First-principles data

- cubic Cr3Ge (space group Pm-3n, no. 223): HSE density of states within about 0.2 eV of the Fermi level 0.462 states/eV per atom
- tetragonal LaMnPtGe2 (space group I-4m2, no. 119), -3% biaxial (001) strain at constant perpendicular cell length: r²SCAN density of states within about 0.4 eV of the Fermi level 0.393 states/eV per atom, largest spin moment on one atom 3.871 μB, energy relative to the unstrained cell 30.08 meV/atom, mean in-plane stress, positive in tension -8.640 GPa
- α-CF4, at 4 GPa: rVV10 (remark: doubtful) hole mass (harmonic mean over directions) 5.916 m_e
- Ag2FeSe2O6 (space group R-3m): r²SCAN (remark: not the ground state) lowest optical phonon at the zone centre (negative if imaginary) -79.47 cm⁻¹
- cubic Ta3Ni (space group Pm-3n, no. 223): r²SCAN (remark: doubtful: the average over energy may be far from the value at the Fermi level itself, and can even change the other way) density of states within about 0.2 eV of the Fermi level 0.912 states/eV per atom
- PbSn4S2Te3 (space group I4/mmm): PET-MAD-S 1.6 (machine-learned potential) energy of formation -0.3 eV/atom
- tetragonal Zr8V (space group I4/mmm, no. 139), under biaxial strain of +1.5% in the (001) plane: PBEsol+DMFT largest lasting moment of a d shell in the paramagnet 1.714 μB, largest instantaneous moment of a d shell 2.464 μB
- orthorhombic Nb3HfO8 (space group Pmmm, no. 47): rSCAN (remark: doubtful: it includes the strain energy of another functional's geometry) energy of formation -3.1 eV/atom
- orthorhombic WCu3 (space group Immm, no. 71): GGA-PBEsol energy of formation 0.4 eV/atom
- trigonal TiNb3S4Se4 (space group P3m1, no. 156), at 4.5 GPa: HSE06+D3(BJ) density of states within about 0.4 eV of the Fermi level 0.208 states/eV per atom, spin polarisation near the Fermi level -46.10 %, largest spin moment on one atom 0.535 μB
- Ca2IrGaO6 (space group C2/m): r²SCAN+rVV10 (remark: doubtful: it includes the strain energy of another functional's geometry) energy of formation -2.2 eV/atom
- trigonal MoPtSe2Te2 (space group P-3m1, no. 164): HSE calculated band gap 0.0 eV
- demicheleite-(Br) (BiSBr), +3.6% biaxial (010) strain at constant perpendicular cell length: rev-vdW-DF2 (remark: doubtful) hole mass (harmonic mean over directions) 1.431 m_e
- monoclinic Cd2HgS2Te (space group Cm, no. 8): B3LYP calculated smallest direct gap 1.156 eV
- orthorhombic IrTl2BiO8 (space group Cmmm, no. 65): GGA-PBEsol net moment 0.1 μB/atom
- ThCr2Si2-type NpCo2Si2: r²SCAN+SOC (remark: not the ground state) density of states within about 0.2 eV of the Fermi level 0.738 states/eV per atom, largest spin moment on one atom 3.250 μB, largest orbital moment on one atom, in size 1.663 μB
- tetragonal Sc2MoO6 (space group I-42m, no. 121): r²SCAN hole mass (harmonic mean over directions) 1.891 m_e
- Hf2ZrSiO8 (space group P-42m): r²SCAN median energy of the optical transitions 9.738 eV
- orthorhombic In3B2AsSb4 (space group Imm2, no. 44): GGA-PBEsol volume 26 Å³/atom
- rhombohedral ordered Na0.8K0.2I (space group R-3m, no. 166), at the lattice parameters of Na4AgI5: HSE calculated band gap 4.9 eV
- tetragonal TiPt6Sn (space group P4/mmm, no. 123): GGA-PBEsol density of states within about 0.2 eV of the Fermi level 0.336 states/eV per atom, shear modulus (Hill average) 85.00 GPa, Young's modulus (Hill average) 228.4 GPa, elastic constant C11 338.8 GPa, elastic constant C12 202.3 GPa, elastic constant C13 196.0 GPa
- t-HfO2, strained +1.5% in shear between [001] and [110]: GGA-PBEsol energy relative to the unstrained cell 0.164 meV/atom, shear stress 0.552 GPa
- rhombohedral Ba2LaTaO6 (space group R-3, no. 148), -1.5% biaxial (11-20) strain at constant perpendicular cell length: HSE (remark: doubtful: the cells may differ in a second way, such as a distortion that only some of them made, so their differences needn't come from the stated change) calculated smallest direct gap 5.296 eV, hole mass (harmonic mean over directions) 1.445 m_e, energy relative to the unstrained cell 7.036 meV/atom, mean in-plane stress, positive in tension -4.423 GPa
- hcp Al (space group P63/mmc, no. 194): AM05 volume 16 Å³/atom; vs experiment: Al (Fm-3m): volume 16.60 Å³/atom (diffraction)
- orthorhombic Ta3W3Ti2 (space group Immm, no. 71): r²SCAN lattice constant a 3.234 Å, lattice constant b 4.534 Å, lattice constant c 18.38 Å, density 14.66 g/cm³, mean distance to the nearest neighbour 2.733 Å, shortest distance from Ti to its first shell of neighbours 2.682 Å
- monoclinic ordered Ta0.5Nb0.5As0.5P0.5 (space group Cm, no. 8), strained +4.5% in shear between [100] and [010]: SCAN calculated band gap 0.0 eV
- tetragonal Sr2ZnH6 (space group I4/mmm, no. 139): PET-MAD-S 1.6 (machine-learned potential) volume 12 Å³/atom
- monoclinic Fe2Pt3Ni2 (space group Cm, no. 8): DFT-LDA net moment 1.1 μB/atom
- TaW7 (space group P4/mmm): TPSS energy of formation -0.1 eV/atom
- SmCo3B2 (space group P6/mmm), -3.6% uniaxial strain along [0001], other dimensions held: GGA-PBEsol calculated band gap 0.0 eV
- triclinic PdSe6Br2 (space group P-1, no. 2): vdW-DF2 volume 31 Å³/atom
- monoclinic WCo2 (space group C2/m, no. 12), at 3 GPa: r²SCAN+SOC density of states within about 0.2 eV of the Fermi level 1.000 states/eV per atom